Task: estimate the HSE result for CsLaP4O12 [P21].
Answer: calculated least direct gap 7.17 eV

Task: estimate the vdW-DF2 result for Ca4LaO(BO3)3 [Cm].
Answer: bulk modulus 92 GPa

Task: estimate the rev-vdW-DF2 result for zircon-type TbVO4.
Answer: isotropic shear modulus 50.3 GPa, isotropic Young's modulus 134 GPa, isotropic Poisson's ratio 0.335, elastic constant C11 251 GPa, elastic constant C12 47.7 GPa and elastic constant C13 83.6 GPa
Measurements on TbVO4 (I41/amd) find a C11 of 240 GPa and a C12 of 55 GPa.

Task: estimate the SCAN result for rock-salt AgBr [Fm-3m] (remark: without LO-TO splitting).
Answer: highest zone-center phonon frequency 83 cm-1
In experiments on AgBr (Fm-3m), the highest zone-centre phonon is 85 cm⁻¹ (25 K, far-infrared reflection).

Q: What does r2SCAN+rVV10, corrected for spin-orbit coupling give for Ba6BiB3S12 [P21/c]?
A: The calculated band gap is 2.5 eV.

Task: estimate the HSE result for BaSrTi2O6 [Fm-3m].
Answer: calculated least direct gap 3.30 eV
In experiments on BaSrTi2O6 (alloy, Pm-3m), the smallest direct gap is 3.96 eV (film, optical transmittance).

Task: estimate the vdW-DF2 result for CsCuS6 [P-1].
Answer: formation energy -0.4 eV/atom

Task: estimate the r2SCAN0 result for V5Ge3 [I4/mcm].
Answer: lattice constant a 9.836 Å and lattice constant c 4.829 Å
Experimentally, it has a = 9.55, c = 4.83 Å (W5Si3 type).

Task: estimate the SCAN result for VOCl [Pmmn].
Answer: formation energy -2.3 eV/atom
Experimentally, it has a formation enthalpy of -607 kJ/mol, or -2.097 eV/atom (298.15 K).

Task: estimate the optB86b-vdW result for rock-salt ThN [Fm-3m].
Answer: volume 17 Å³/atom
As measured, it has a volume of 17.01 Å³/atom (diffraction).

Q: What does GGA-PBEsol give for antifluorite Na2Se [Fm-3m]?
A: The volume is 26 Å³/atom.
Experimentally, it has a volume of 26.31 Å³/atom (diffraction).

Task: estimate the optB86b-vdW result for rock-salt PbTe [Fm-3m].
Answer: bulk modulus 42 GPa
When PbTe (Fm-3m) is measured, the bulk modulus is 45.6 GPa (rock salt, 0 K, ultrasonic wave velocity in single crystal).

Task: estimate the AM05 result for InTe-II (remark: the same as without the splitting, since it is a metal in AM05).
Answer: highest phonon at Γ with LO-TO splitting 86.9 cm⁻¹

Task: estimate the revPBE result for tolbachite (CuCl2) [C2/m] (remark: in its own antiferromagnetic order).
Answer: net magnetic moment 0.0 μB/atom

Task: estimate the GGA-PBEsol result for Hf3Ge2 [P4/mbm].
Answer: formation energy -0.8 eV/atom

Q: What does r2SCAN+D4 give for δ-YH2?
A: The lattice constant a is 5.179 Å.
In the lab, it shows a = 5.199 Å (fluorite type).